When orthorhombic TaNb3AsP3 (space group Pmm2) is calculated with HISS+SOC, the theoretical band gap is 0.00 eV.
When rhombohedral SrAg4P2 (strontium silver phosphide) (space group R-3m) is calculated with HSE06, the ΔHf is -0.33 eV per atom.
We ran PET-MAD-S 1.6 (machine-learned potential) on Nb3TiCN2 (space group Imm2) and found that its ΔHf is -1.11 eV per atom.
When orthorhombic Sr2CuO3 (strontium copper oxide) (space group Immm) (-2% uniaxial strain along [001]) is calculated with PET-MAD-S 1.6 (machine-learned potential), the softest optical mode frequency at q = 0 (negative if unstable) is 121.0 cm-1.
We ran HSE06 on YNiGe (space group P63/mmc) (remark: without LO-TO splitting) and found that its highest optical phonon frequency at Γ is 228 cm-1.
We ran r2SCAN on triclinic Na2BeGeSe3S (space group P1) (-1.5% biaxial strain in the (001) plane) and found that its length of lattice vector a is 6.221 Å, its length of lattice vector b is 6.207 Å, its c-axis lattice parameter is 6.438 Å, its D_calc is 3.612 g/cm3, its mean NN distance is 2.327 Å and its shortest bond length from Na to its first coordination sphere is 2.734 Å.
When monoclinic Mg2Si2PAs3 (space group C2) is calculated with PBEsol, the ΔHf is -0.32 eV per atom.
We ran r2SCAN on tetragonal MgH2 (at 1.5 GPa) and found that its volume change is -2.668 %.
When hexagonal intermetallic Hf6PtAl2 (space group P-62m) (at 8 GPa) is calculated with HSE06, the density of states within about 0.2 eV of the Fermi energy is 0.549 states/eV per atom.
We ran AM05 on TiO (space group P-6m2) (remark: doubtful: it includes the strain energy of another functional's geometry) and found that its ΔHf is -2.52 eV per atom. In the lab, TiO (cubic, Fm-3m) shows a formation enthalpy of -519.7 kJ/mol, or -2.693 eV/atom (298 K).
We ran r2SCAN on rhombohedral intermetallic LaCu3 (space group R-3m) and found that its D_calc is 7.345 g/cm3, its mean NN distance is 2.577 Å, its length of lattice vector a is 4.200 Å, its c-axis lattice parameter is 14.63 Å and its average La-site bond length (14 nearest neighbors) is 3.229 Å.
When HfTiTe4 (space group Imm2) is calculated with GAM (remark: doubtful: the cell's symmetry or starting geometry may have kept it from a lower structure), the density of states within about 0.4 eV of the Fermi energy is 0.673 states/eV per atom.
When B2 MnZn (space group Pm-3m) (on the lattice of MnAl) is calculated with r2SCAN, the density of states within about 0.2 eV of the Fermi energy is 0.534 states/eV per atom, the average Fermi velocity is 5.619 10⁵ m/s, the DOS spin polarization near EF is -45.75 % and the largest local spin magnetic moment μ_spin is 3.847 Bohr magnetons. In experiments on unstrained Mn0.50Zn0.50 (alloy, β1, CsCl type, Pm-3m), the ordered moment is 3.4 μB (for Mn, canted, total Mn moment, neutron diffraction).
When monoclinic Au2SnS3 (gold tin sulfide) (space group Cc) is calculated with HSE06, the average volume per atom is 26.6 Å³/atom.
We ran LDA on orthorhombic intermetallic Mo4Rh3Pt (space group Cmm2) (remark: doubtful: it includes the strain energy of another functional's geometry) and found that its ΔHf is -0.28 eV per atom.
We ran PBEsol on orthorhombic PbO2 (lead oxide) (space group Pnnm) (at 4.5 GPa) (remark: without LO-TO splitting) and found that its highest optical phonon frequency at Γ is 641 cm-1. When PbO2 (P42/mnm) at ambient pressure is measured, the highest zone-centre phonon is 653 cm⁻¹ (Raman).
When orthorhombic FeCo2NiB2 (iron cobalt nickel boride) (space group Fmm2) is calculated with HISS, the theoretical band gap is 0.00 eV.
When Li4AgAu3Se4 (space group C2/m) is calculated with r2SCAN (remark: doubtful: it relaxed to a cell whose proportions differ from the given one's by over 8%), the average volume per atom is 21.9 Å³/atom.
We ran LDA on triclinic Tl3InH4S4 (space group P1) (remark: doubtful: it includes the strain energy of another functional's geometry) and found that its E_mix (ref. InHS and TlHS, both P-1) is -4.373 meV per atom.
When Na3AuO (space group Pm-3m) is calculated with PBEsol, the average volume per atom is 18.8 Å³/atom.
When cubic Ca4Po3S (space group Pm-3m) is calculated with PBEsol+SOC, the electron effective mass m* is 0.31 m_0.
When Cu2InCoSe4 (space group I-42m) is calculated with r2SCAN+rVV10, the ΔHf is -0.39 eV per atom.
When cubic intermetallic MnCo (space group Pm-3m) (+1.2% biaxial strain in the (110) plane) is calculated with MEAM (force field), the average volume per atom is 11.5 Å³/atom.
We ran r2SCAN on monoclinic CsAgCdO2 (cesium silver cadmium oxide) (space group C2/m) and found that its electron effective mass m* is 0.42 m_0.